First-principles data

Q: What does DFT-PBEsol give for monoclinic GaInB2N4 (P2/m, no. 10) (remark: without LO-TO splitting)?
A: The highest phonon wavenumber at q = 0 (without LO–TO splitting) is 1725 cm-1.

Task: estimate the DFT-PBE result for tetragonal LaBiGa2O6 (P4/mmm, no. 123) (at 3 GPa).
Answer: calculated minimum vertical band gap 2.801 eV

Task: estimate the PBE+U result for monoclinic Li5Mn2Ni5O12 (C2, no. 5).
Answer: highest spin moment of any atom 3.210 μ_B

Task: estimate the RPBE result for orthorhombic zirconium orthosilicate (Pmc2_1, no. 26).
Answer: mean atomic volume 15 Å³/atom
When ZrSiO4 (I41/amd) is measured, the volume is 10.91 Å³/atom (diffraction).

Q: What does PET-OMat-S (machine-learned potential) give for Ga2AlSb3 (C2/m) (+2% biaxial strain in the (001) plane, other dimensions held)?
A: The strain energy is 6.555 meV per atom and the mean biaxial stress (tension positive) is 2.126 GPa.

Task: estimate the DFT-PBE result for orthorhombic Ag7Cu5Sn3Sb (Pmm2, no. 25).
Answer: density of states within about 0.4 eV of the Fermi energy 0.268 states/eV per atom

Q: What does PET-OMat-S (machine-learned potential) give for tetragonal LaMnCrGe2 (I-4m2, no. 119) (remark: not the ground state)?
A: The stiffness matrix element C44 is 65.99 GPa, the Poisson's ratio (Voigt–Reuss–Hill average) is 0.221, the polycrystalline P-wave velocity is 4.622 km/s, the shear sound speed (polycrystalline) is 2.768 km/s and the Debye temperature (elastic) is 342.2 K.

Q: What does DFT-PBEsol give for cuprite (dicopper oxide) (+2.4% biaxial strain in the (001) plane)?
A: The mean atomic volume is 13 Å³/atom.
As measured, unstrained Cu2O (Pn-3m) has a volume of 12.96 Å³/atom (diffraction).

Task: estimate the DFT-PBEsol result for trigonal Ga4Al2N3As3 (P3m1, no. 156).
Answer: density of states within about 0.4 eV of the Fermi energy 0.095 states/eV per atom

Q: What does SCAN give for trigonal VSeTe (P3m1, no. 156) (on the lattice of MoSeTe)?
A: The calculated VBM–CBM gap is 0.0 eV.

Q: What does DFT-PBEsol give for tetragonal gold (I4/mmm, no. 139)?
A: The density of states within about 0.2 eV of the Fermi energy is 0.284 states/eV per atom, the avg. Fermi velocity v_F is 13.71 10⁵ m/s, the stiffness matrix element C11 is 159.5 GPa, the stiffness matrix element C12 is 164.9 GPa, the stiffness matrix element C13 is 163.6 GPa and the stiffness matrix element C33 is 237.6 GPa.

Q: What does WC give for cubic dimolybdenum carbide (Fd-3m, no. 227) (on the lattice of Ti2C)?
A: The calculated VBM–CBM gap is 0.0 eV.
As measured, unstrained MoC0.5 (alloy, β, hexagonal, P63/mmc) has a band gap of 0 eV (a metal, no gap).

Q: What does DFT-PBE give for monoclinic LN (C2/m, no. 12) (+0.8% uniaxial strain along [100])?
A: The hole effective mass (harmonic mean over directions) is 1.514 m_e.

Q: What does DFT-PBE give for orthorhombic titania (Pnma, no. 62) (-1.5% biaxial strain in the (001) plane)?
A: The hole effective mass (harmonic mean over directions) is 2.776 m_e, the strain energy is 0.629 meV per atom and the mean biaxial stress (tension positive) is -0.344 GPa.
In experiments on unstrained TiO2 (anatase, I41/amd), the hole mass is 0.8 m_e (298 K).

Q: What does DFT-PBEsol give for B2 PdAl (Pm-3m, no. 221) (at 10 GPa) (remark: without LO-TO splitting)?
A: The highest phonon wavenumber at q = 0 (without LO–TO splitting) is 272 cm-1.

Task: estimate the mBJ result for monoclinic K3Na3Cu6As4 (Cm, no. 8).
Answer: calculated VBM–CBM gap 1.3 eV